{"compound": "rutile-type RuO2", "system": "biaxially strained by +1% in the (001) plane", "method": "GFN1-xTB (tight binding)", "volume [Å³ per atom]": 11, "experimental value": "unstrained RuO2 (P42/mnm): volume 10.45 Å³/atom (diffraction)"}
{"compound": "cubic ordered Hf0.75Ti0.25N", "space_group": "Pm-3m, No. 221", "method": "DFT-PBEsol", "mean density of states in a window of roughly ±0.2 eV centred on E_F [states/eV per atom]": 0.366}